Calculated properties

Rb2Pd3PtSe6 (P-3m1)
functional: HSE06
calculated band-gap energy: 1.89 eV

BeSiB₂N₄ (Pmn2₁, no. 31)
functional: HSE06
calculated band-gap energy: 6.12 eV

Si31C33 (P3m1)
functional: a fit to the RPA's screening (on r2SCAN's bands)
inverse screening length μ: 1.42 Å⁻¹

Ca₃Ga₄O₉ (Cmm2, no. 35)
functional: r2SCAN
ρ: 4.24 g cm⁻³
formation energy ΔEcp relative to the most competing phases: -5 meV atom⁻¹
atomization energy per atom: 5.27 eV atom⁻¹

SrAlNbO₅ (C2/c, no. 15)
functional: at 0 K, the Pockels tensor
max. clamped EO coefficient rij: 0.00 pm/V
maximum clamped EO figure of merit n³r/εr (εr in the field direction): 0.00 pm/V
constant-strain EO figure of merit n³r in the most favorable direction: 0.0 pm/V

pseudobrookite-type magnesium dititanate
functional: r2SCAN
ρ: 3.67 g cm⁻³
formation energy ΔEcp relative to the most competing phases: -2 meV atom⁻¹
atomization energy per atom: 6.43 eV atom⁻¹
observed: density 3.66 g/cm³

Y₆N₅ (C2/m, no. 12)
functional: r2SCAN
incompressibility: 138 GPa

LiBiSe₂ (R-3m, no. 166)
functional: HSE06
calculated band-gap energy: 1.54 eV

AgAlGeTe₄ (I-4, no. 82)
functional: HSE06+D3
average volume per atom: 29.4 Å³/atom

KAlSb₄ (Pnma, no. 62)
functional: r2SCAN+rVV10
ρ: 4.66 g cm⁻³
formation energy ΔEcp relative to the most competing phases: -20 meV atom⁻¹
atomization energy per atom: 2.95 eV atom⁻¹

Li₃Ti₄O₈ (Cm, no. 8)
functional: r2SCAN
formation energy per atom: -2.97 eV atom⁻¹

MnCoB₂ (Pmn2₁, no. 31)
functional: PBEsol
average volume per atom: 7.8 Å³/atom

CuZn₂ScO₄ (P-3m1, no. 164)
functional: HSE06
calculated band-gap energy: 2.77 eV

Sr₆Nb₇O₂₁ (R-3, no. 148)
functional: r2SCAN+rVV10
incompressibility: 198 GPa

ordered Cd₀.₂₅Zn₀.₇₅Te (I-42m, no. 121)
functional: an optimally tuned hybrid (PBE-based)
tuned short-range exact-exchange mixing parameter: 34.1 %
Wannier spread Ω of the orbital used for tuning: 3.69 Å²

TiNb4O5 (P4/mmm), spin-orbit: if heavy
functional: anisotropic Eliashberg theory in r2SCAN
Tc (anisotropic Eliashberg, r2SCAN, any SOC correction included): 1.4 K

Sr₂Ca₂As₂O (I4/mmm, no. 139)
functional: r2SCAN
formation energy per atom: -1.98 eV atom⁻¹

strontium titanate (R-3c, no. 167)
functional: HSE06
average volume per atom: 11.8 Å³/atom
observed: SrTiO3 (Pm-3m): volume 11.91 Å³/atom (diffraction)

MoO3 (P2/c)
functional: r2SCAN
shear modulus G: 41 GPa
Young's modulus E: 87 GPa

In₄S₃ (Pnnm, no. 58), temperature: 300, bands: hse06, carriers: electrons, doping: 19
functional: phonons at Γ and the response to a field (r2SCAN)
static relative permittivity supplied to AMSET: 24.0
effective phonon energy for polar optical scattering: 19 meV

Mg₂AsI₆F (P-1, no. 2)
functional: r2SCAN with independent particles and HSE06's gap, at 589 nm
refractive-index anisotropy Δn at 589 nm (when below the direct energy gap): 0.205
n at 589 nm (for ħω < direct Eg): 2.37

CaTiVCo2Sb3 (P3m1)
functional: r2SCAN
shear modulus G: 54 GPa
Young's modulus E: 136 GPa

CaAlNbO5 (Cc)
functional: PBE0
calculated band-gap energy: 5.79 eV

Ba₃GaN₃HF (P-1, no. 2)
functional: r2SCAN
net magnetization: 0.00 Bohr magnetons per atom

BiVWO₆ (Pna2₁, no. 33), temperature: 300
functional: r2SCAN+U
remark: without scattering by spins
largest eigenvalue of κ_lat (r2SCAN+U, phonon BTE, T = 300 K): 2.53 W/(m K)
orientation-averaged κph at 300 K with all elements monoisotopic (Boltzmann transport, r2SCAN with a Hubbard U correction): 2.03 W/(m K)
r2SCAN+U phonon thermal conductivity in the a direction at 300 K from Boltzmann transport theory: 1.47 W/(m K)
b-axis κL at 300 K from the phonon BTE with r2SCAN+U: 2.04 W/(m K)
r²SCAN+U Boltzmann transport lattice thermal conductivity κ_lat along [001] at 300 K: 2.53 W/(m K)

Hf₂ON₂ (P1, no. 1)
functional: r2SCAN
average volume per atom: 12.7 Å³/atom

BiCoTeO₆ (P-31c, no. 163)
functional: r2SCAN+U
net magnetization: 0.00 Bohr magnetons per atom

SbAsTe2S (R3m)
functional: rev-vdW-DF2
ρ: 5.79 g cm⁻³
formation energy ΔEcp relative to the most competing phases: 15 meV atom⁻¹

AgZn₂AlTe₄ (I-42m, no. 121), (102) facet
functional: r2SCAN
ionization energy: 5.44 eV

ferric titanate (P-1, no. 2)
functional: r2SCAN+U
average volume per atom: 10.5 Å³/atom
observed: Fe2TiO5 (C2/c): volume 10.43 Å³/atom (diffraction)

CaPt₂SnO₆ (P2/m, no. 10), (11-1) facet
functional: r2SCAN
ionization energy: 5.12 eV

CaVO3 (Pnma)
functional: r2SCAN+U
lowest zone-center optical phonon frequency: 71 cm⁻¹